Computed values

1. Ca2Bi2(PO4)3Cl (space group Cm): DFT (r2SCAN) bulk modulus B 57 GPa
2. Zr4TaNbN6 (space group P-6m2): DFT (r2SCAN) bulk modulus B 284 GPa
3. lithium selenide (space group Pnma, No. 62): DFT (r2SCAN) volume 16.8 Å³/atom; vs measured: Li2Se (Fm-3m): volume = 18.05 Å³/atom (diffraction)
4. scandium thiophosphate (space group C2/c, No. 15): r2SCAN+rVV10 volume 23.6 Å³/atom
5. NaCu3Mg2Ru2O12 (space group Pn-3): r2SCAN+U theoretical bandgap 0.06 eV
6. BaCuFeO3 (space group I4mm): r2SCAN+U volume 13.5 Å³/atom
7. CoTi2Te5 (space group P63/mmc): r2SCAN+rVV10 volume 26.4 Å³/atom
8. Ca2MnRuO6 (space group P21/c, No. 14), (110) surface: DFT (r2SCAN) specific surface energy 1.32 J m-2
9. PbHfF8 (space group I-4m2, No. 119): DFT (r2SCAN) magnetic moment 0.00 μB/atom
10. FeInO3 (space group R3m, No. 160): hybrid DFT (HSE06) volume 11.7 Å³/atom; vs measured: FeInO3 (P63/mmc): volume = 11.67 Å³/atom (296 K, diffraction)
11. Ba4Mo2TcO12 (space group R-3m, No. 166): r2SCAN+U spin-spiral energy gain over the lowest collinear state 5.2 meV per magnetic atom, spin rotation per unit length along the spiral propagation direction 205 ° per nm, spin-spiral period length 2π/q 18 Å, angular deviation δθ from collinearity for the nearest twisted spin pair in the magnetic spiral 62 degrees
12. Sc3MgCo2 (space group P4/mmm): DFT (r2SCAN) volume 18.4 Å³/atom
13. Bi3ScMo2O12 (space group C2/c, No. 15), (221) surface: DFT (r2SCAN) specific surface energy 0.54 J m-2
14. FeIn2SiSe6 (space group P-4, No. 81): r2SCAN+rVV10 volume 26.6 Å³/atom
15. Th3Fe14Be (space group P-62m, No. 189): DFT (r2SCAN) bulk modulus B 127 GPa
16. NaNbN2 (space group R-3m, No. 166): the relaxation of a second structure type (r2SCAN) theoretical shift in the Kohn–Sham gap upon conversion to the chalcopyrite polymorph 1.46 eV, relative volume change on going to the chalcopyrite phase 30.9 %
17. SrLaAlTiO6 (space group R3, No. 146): DFT (r2SCAN) magnetic moment 0.00 μB/atom
18. Ti3VO8 (space group C222): r2SCAN+U ρ_calc 3.90 g/cm^3, formation energy ΔE_cp relative to the most competing phases 109 meV per atom
19. FeGeF7 (space group C2221, No. 20): r2SCAN+U+rVV10 ρ_calc 4.16 g/cm^3, formation energy ΔE_cp relative to the most competing phases 3 meV per atom
20. CrCoIrPdPtZn3 (space group P4mm): DFT (r2SCAN) maximum magnetic moment on an individual atom 2.89 μB, saturation magnetisation μ_0M_s 0.00 T, modulus of the electron spin polarization P(E_F) 0.00 %, magnetic energy difference ΔE = E_other − E_FM (lowest-energy other order) -60.2 meV per magnetic atom
21. D024 HfPt3: DFT (r2SCAN) ΔE_f -1.15 eV atom⁻¹; vs measured: formation enthalpy = -513 kJ/mol, or -1.33 eV/atom (298 K)
22. ordered ZnGaAlAs2Se0.5S0.5 (space group P3m1, No. 156), (11-22) surface: DFT (r2SCAN) specific surface energy 0.89 J m-2
23. ThMg2CrC2N2 (space group P63/mmc, No. 194): DFT-PBEsol ΔE_f -0.46 eV atom⁻¹
24. Sn2Se7 (space group P-31m, No. 162): r2SCAN+rVV10 ρ_calc 5.68 g/cm^3, cohesive energy E_c 3.10 eV atom⁻¹
25. Mn2Sc2Se5 (space group C2/m, No. 12): r2SCAN+rVV10 maximum magnetic moment on an individual atom 4.35 μB, saturation magnetisation μ_0M_s 0.00 T, magnetic energy difference ΔE = E_other − E_FM (lowest-energy other order) -95 meV per magnetic atom
26. VNiSi2 (space group Pbam, No. 55): DFT (r2SCAN) volume 12.1 Å³/atom
27. Cm6NiSb2 (space group P-6, No. 174): DFT (r2SCAN) maximum magnetic moment on an individual atom 7.25 μB, saturation magnetisation μ_0M_s 2.16 T, modulus of the electron spin polarization P(E_F) 1 %, magnetic energy difference ΔE = E_other − E_FM (lowest-energy other order) 10 meV per magnetic atom
28. Ta4Pt5Ge5 (space group Cc, No. 9): DFT (r2SCAN) magnetic moment 0.00 μB/atom
29. Mg6HgO8 (space group Fm-3m): DFT (r2SCAN) magnetic moment 0.00 μB/atom
30. SbBr3Cl6 (space group P-1, No. 2): optB86b-vdW ρ_calc 3.07 g/cm^3, formation energy ΔE_cp relative to the most competing phases 29 meV per atom
31. Mn4Si7 (space group C2/m, No. 12): the learned potential PET-OMATPES, at its own relaxed structure and not DFT's MLIP-relaxed volume 11.60 Å³/atom, formation energy ΔE_f with structures relaxed and evaluated by a machine-learned interatomic potential -0.283 eV atom⁻¹, energy relative to competing phases from a machine-learning potential at its own optimized geometries -3 meV per atom; vs measured: Mn4Si7 (P-4c2): volume = 12.12 Å³/atom (diffraction), formation enthalpy = -308.5 kJ/mol (298 K)
32. Cu2MnHfS4 (space group Pc): r2SCAN+rVV10 ρ_calc 5.71 g/cm^3, cohesive energy E_c 4.87 eV atom⁻¹